chalcopyrite AgAlS2 (I-42d) | r2SCAN meta-GGA | average volume per atom 21.2 Å^3/atom [experiment: volume = 20.80 Å³/atom (diffraction)]
Heusler Ru2MnSi | HSE06+D3 | m_spin(Mn) 3.62 μ_B
Bi7O5F11 (C2) | BEEF-vdW (remark: it relaxed far from the starting structure) | ΔHf -2.14 eV per atom
tetragonal Ba3Zr2S7 (P42/mnm) | vdW-DF2 | ΔHf -2.11 eV per atom
Au2HfAl (Fm-3m) | GGA-PBEsol | lattice parameter a 6.537 Å [experiment: a = 6.55 Å (Cu2AlMn type, from two-phase alloy of this nominal composition, X-ray powder diffraction)]
orthorhombic GdFeO3 (Pnma) | r2SCAN+U | calculated band gap 2.69 eV [experiment: band gap = 2.18 eV (powder, UV-vis diffuse reflectance)]
tetragonal La2O2Te (I4/mmm) | DFT-LDA | average volume per atom 21.0 Å^3/atom [experiment: volume = 22.13 Å³/atom (diffraction)]
ThS (Fm-3m) | r2SCAN meta-GGA | average volume per atom 23.4 Å^3/atom [experiment: volume = 22.93 Å³/atom (diffraction)]